Calculated properties

Experimentally, CsB3O5 (P212121) has a volume of 13.35 Å³/atom (diffraction). r²SCAN gives CsB$_{3}$O$_{5}$ [P2$_{1}$2$_{1}$2$_{1}$, no. 19] an atomic volume of 14 Å³/atom.

r²SCAN predicts that ScNbNi$_{14}$ [P4/mmm, no. 123] has a magnetic moment of 0.4 μB/atom.